Formula; Space group; observed; Functional; Volume per atom [Å³/atom]
Hf3Nb2Ga3; P63/mcm; volume = 18.30 Å³/atom (diffraction); DFT-r2SCAN; 18.4